Computed values

DFT-LDA run on VCrPt6 in P4/mmm finished: cell volume per atom = 14 Å³/atom
GGA-PBEsol run on ordered Hf1.25Zr0.75S in Cm finished: cell volume per atom = 19 Å³/atom
PET-OMat-S (machine-learned potential) run on ordered La2CoSi1.5Ge0.5 in Cm finished: cell volume per atom = 23 Å³/atom
r²SCAN run on SrLiTeF in P4/nmm finished: cell volume per atom = 22 Å³/atom
r²SCAN run on Nb3W4 in R-3m finished: cell volume per atom = 17 Å³/atom
r²SCAN run on TaNb2Si6 in C222 finished: cell volume per atom = 15 Å³/atom
r²SCAN run on hexagonal close-packed yttrium finished: cell volume per atom = 33 Å³/atom [expt.: volume = 33.79 Å³/atom (diffraction)]
HSE run on CaMnF6 in C2/m finished: cell volume per atom = 16 Å³/atom
GGA-PBEsol run on WSi2O6 in C2/c finished: cell volume per atom = 11 Å³/atom
r²SCAN run on Lu2SbPO8 in P-42m finished: cell volume per atom = 11 Å³/atom
r²SCAN run on Ag8Si3GeS12 in P1 finished: cell volume per atom = 22 Å³/atom
r²SCAN run on NbCo2Al3 in P4/mmm finished: cell volume per atom = 13 Å³/atom
MACE-MPA-0+D3(BJ) (machine-learned potential) run on ordered Cd0.5Hg0.5Se0.5Te0.5 in Cm finished: cell volume per atom = 32 Å³/atom
SevenNet-0 (machine-learned potential) run on ordered AlAs0.5Sb0.5 in Fdd2 finished: cell volume per atom = 26 Å³/atom
GGA-PBEsol run on Pt5PdGe2Si in Amm2 finished: cell volume per atom = 15 Å³/atom
PET-OMat-S (machine-learned potential) run on Mg5Rh6Te in Cmmm finished: cell volume per atom = 15 Å³/atom
r²SCAN run on Hf2Ru in I4/mmm finished: cell volume per atom = 18 Å³/atom
GAM run on SrRh2Ga2 in Fddd (remark: doubtful: it relaxed to a cell whose proportions differ from the given one's by over 8%) finished: cell volume per atom = 21 Å³/atom
rev-vdW-DF2 run on LiAlP2S6 in C2/c finished: cell volume per atom = 20 Å³/atom
PET-OMAD-S (machine-learned potential) run on Ba12AlZn2 in I4/m finished: cell volume per atom = 47 Å³/atom
SevenNet-0+D3(BJ) (machine-learned potential) run on YSc2Ag3S6 in P31m finished: cell volume per atom = 21 Å³/atom
optPBE-vdW run on LaC8 in P6/mmm finished: cell volume per atom = 11 Å³/atom
r2SCAN+SOC run on La4Zn2In in R-3m finished: cell volume per atom = 30 Å³/atom
MACE-MPA-0 (machine-learned potential) run on CaFeCoC2 in I-4m2 finished: cell volume per atom = 12 Å³/atom